First-principles data

- indium bismuthide (InBi) [F$\bar{4}$3m, cubic]: PET-OMat-S (machine-learned potential) volume 40.4 Å³/atom; vs expt.: InBi (P4/nmm): volume 29.88 Å³/atom (diffraction)
- Bi1 Co4 Ge1 [P$\bar{6}$m2, hexagonal]: SevenNet-0 (machine-learned potential) volume 13.7 Å³/atom
- As5 Ga6 P1 [P3m1, trigonal], (10$\bar{1}$0) in-plane biaxial strain of +1.2%: PET-OMAD-S+D3(BJ) (machine-learned potential) volume 21.9 Å³/atom
- zinc-blende SiSn: DFT-PBEsol volume 26.9 Å³/atom
- rhombohedral indium oxide: MACE-MPA-0 (machine-learned potential) volume 13.2 Å³/atom; vs expt.: volume 12.61 Å³/atom (diffraction)
- C1 Co4 Mn2 Mo6 [Fd$\bar{3}$m, cubic]: DFT-PBE volume 12.4 Å³/atom
- Sn4Ge3C [P-43m]: GFN1-xTB (tight binding) volume 24.0 Å³/atom
- F7 Mn2 O2 Rb3 [C2/c, monoclinic]: PBE+U volume 17.2 Å³/atom
- Fe2PdNiB2 [Fmm2]: PET-OMat-S (machine-learned potential) volume 9.7 Å³/atom
- As2 Ba1 Pd2 [C2/m, monoclinic]: PET-OMat-S (machine-learned potential) volume 21.8 Å³/atom
- Al2 Ir1 Nb1 [I$\bar{4}$m2, tetragonal]: DFT-PBEsol volume 15.1 Å³/atom
- Ba3ZrTi2O9 [Cmm2], -0.8% biaxial strain in the (100) plane: DFT (r2SCAN) volume 13.5 Å³/atom